InGa2AlSb4 (space group Amm2), biaxially strained by -3% in the (100) plane / DFT-r2SCAN / volume: 29 Å³ per atom
NaYSeTe (space group I212121) / SevenNet-0 (machine-learned potential) / volume: 34 Å³ per atom
Ir4P4Te3S (space group R3), +3% biaxial strain in the (0001) plane / DFT-HSE06 / volume: 18 Å³ per atom
indium monobromide (space group Cmcm) / TM / volume: 30 Å³ per atom [measured: volume = 32.67 Å³/atom (diffraction)]
K2CuI (space group Cmcm) / DFT-PBEsol / volume: 38 Å³ per atom
ordered Sc0.75In0.25N (space group I4/mmm) / DFT-r2SCAN / volume: 12 Å³ per atom
BaGa2Te4 (space group Cccm) / HISS / volume: 36 Å³ per atom
Ga3AlNAs3 (space group Cm) / DFT-r2SCAN / volume: 19 Å³ per atom